Computed values

hybrid DFT (HSE06) run on Cu2CdSnO4 [P-3m1], +1.5% (0001) biaxial strain, out-of-plane dimension fixed finished: magnetic moment per atom = 0.1 μB/atom
PW91 run on FePd [R-3m] finished: magnetic moment per atom = 1.6 μB/atom [measured: FePd (alloy, Fm-3m): saturation moment per atom = 1.685 μB (magnetic induction)]